According to hybrid DFT (HSE06), Fe3Al (space group Fm-3m, No. 225) has a calculated bandgap energy of 0.00 eV. In experiments on it, the band gap is 0 eV (metallic, no gap).
At the HSE12s level, Zn3Bi2 (space group P-3m1, No. 164) shows an electronic density of states near the Fermi level (within about 0.2 eV) of 0.281 states/eV per atom.
At the Stillinger-Weber (force field) level, ordered Hg0.25Zn0.75Se0.75Te0.25 (space group Imm2, No. 44) (remark: without LO-TO splitting) shows a top zone-centre optical mode of 314 1/cm.
According to r2SCAN+SOC, Hf4TiMo (space group Amm2, No. 38) (at 2 gigapascals) has a calculated bandgap energy of 0.00 eV.
According to DFT (r2SCAN), Ni2CdZn2Se5 (space group I-4m2, No. 119) has a density ρ of 5.706 g/cm^3, a nearest-neighbor distance averaged over all atoms of 2.400 Å, an a-axis length of 4.012 Å, a lattice constant c of 27.32 Å and a mean distance between the nickel site and the 4 closest atoms of 2.316 Å.
According to vdW-DF2, Ta5NbC2As2 (space group Amm2) (remark: doubtful) has an electronic density of states near the Fermi level (within about 0.2 eV) of 0.493 states/eV per atom.
According to MACE-MPA-0 (machine-learned potential), UV2 (space group P6/mmm, No. 191) (remark: doubtful: it relaxed to a cell whose proportions differ from the given one's by over 8%) has an E_form of 0.45 eV atom⁻¹.
According to rev-vdW-DF2, Zr3SSe3Te2 (space group P3m1, No. 156) (ε_biax = +1.2% in the (0001) plane) has a calculated bandgap energy of 0.00 eV.
According to DFT (r2SCAN), ferruccite (NaBF4) (space group Cmcm) has an a-axis length of 6.732 Å, a unit cell dimension b of 6.052 Å, a lattice constant c of 6.729 Å, a density ρ of 2.660 g/cm^3 and a nearest-neighbor distance averaged over all atoms of 1.549 Å. In the lab, it shows a = 6.842, b = 6.272, c = 6.795 Å (293 K, synchrotron powder XRD, on the paper's own axes) and a density of 2.47 g/cm³ (orthorhombic).
According to rev-vdW-DF2, InGa6N4As3 (space group R3m, No. 160) has a calculated bandgap energy of 0.00 eV.
According to DFT (r2SCAN), TaPd7 (space group C2/m, No. 12) (remark: doubtful: two programs disagree under PBEsol) has an imaginary refractive index (589 nm) of 4.359.
According to DFT (r2SCAN), ordered Cd2Ge0.5Si0.5O4 (space group P2/m, No. 10) has a calculated bandgap energy of 1.38 eV.
At the DFT (PBEsol) level, CaYPt2Ga (space group Imm2, No. 44) shows a minimum optical phonon frequency ω_min at the Γ point (imaginary modes negative) of 83.92 1/cm.
At the r2SCAN+D3(BJ) level, MnO4 (space group P2/m) (no spin) shows an electronic density of states near the Fermi level (within about 0.4 eV) of 0.601 states/eV per atom.
According to BEEF-vdW, NaCaLuH6 (space group P-6, No. 174) (ε_biax = +0.8% in the (11-20) plane) has a ΔE vs. the undeformed cell of 0.431 meV/atom and an average in-plane normal stress (+ tensile, − compressive) of 0.870 GPa.
According to hybrid DFT (HSE06), Ti4Pt5Pd (space group P4/mmm, No. 123) has an electronic density of states near the Fermi level (within about 0.2 eV) of 0.763 states/eV per atom.